Calculated properties

Ag2ZnSiS2TeSe (space group Cm)
functional: HSE06
volume: 24.0 Å³/atom

MnRe3Ga4Si4 (space group I4mm)
functional: HISS
volume: 13.1 Å³/atom

IrRhCdGa (space group F-43m)
functional: r²SCAN
volume: 15.0 Å³/atom

Ba2SrTiSn2O9 (space group P-3m1)
functional: HSE06
volume: 13.3 Å³/atom

wurtzite BeSe
functional: PET-OMat-S+D3(BJ) (machine-learned potential)
volume: 16.7 Å³/atom

Sc3ZnO (space group Pm-3m)
functional: HSE06
volume: 16.5 Å³/atom

HfAlC2 (space group P4/mmm)
functional: SevenNet-0 (machine-learned potential)
volume: 11.5 Å³/atom

FrRbK2OBr2 (space group I4mm)
functional: PBEsol
volume: 34.4 Å³/atom

GaBiO4 (space group Cmmm)
functional: HSE06
volume: 11.6 Å³/atom

K2AgYI6 (space group R3)
functional: PET-MAD-S 1.6 (machine-learned potential)
volume: 41.6 Å³/atom

Sc2InGaN4 (space group Cm)
functional: r²SCAN
volume: 11.3 Å³/atom

Ga4B2As3Sb3 (space group P3m1), +1.5% biaxial strain in the (0001) plane
functional: r²SCAN
volume: 23.2 Å³/atom

Ti2Al (space group Immm)
functional: PBEsol
volume: 16.1 Å³/atom

Ni7Al (space group I4/mmm), +1.5% equibiaxial strain in (100)
functional: EAM (force field)
volume: 11.0 Å³/atom

Ba2TaO4 (space group I4/mmm), P = 4 GPa
functional: OFR2
volume: 15.3 Å³/atom

Ga2AlPSb2 (space group Imm2)
functional: HSE06
volume: 25.8 Å³/atom

CaAlGaTe4 (space group Ama2)
functional: r²SCAN
volume: 32.1 Å³/atom

TaWPd2 (space group P4mm)
functional: HSE06
volume: 15.8 Å³/atom

WN2 (space group P6422)
functional: r²SCAN
volume: 20.7 Å³/atom
measured: WN2 (R-3m): volume = 13.18 Å³/atom (diffraction)

InAl3P2Sb2 (space group R3m), +0.5% equibiaxial strain in (0001)
functional: PET-OMat-S (machine-learned potential)
volume: 26.9 Å³/atom

SrCdF4 (space group I4_1/a)
functional: HSE06
volume: 15.2 Å³/atom

Sn3N4 (space group R-3m)
functional: HSE06
volume: 13.2 Å³/atom

Na2TiTeO6 (space group Fm-3m)
functional: HSE06
volume: 11.2 Å³/atom

YScAlN3 (space group P3m1), +0.8% uniaxial strain along [1-100]
functional: rev-vdW-DF2
volume: 11.4 Å³/atom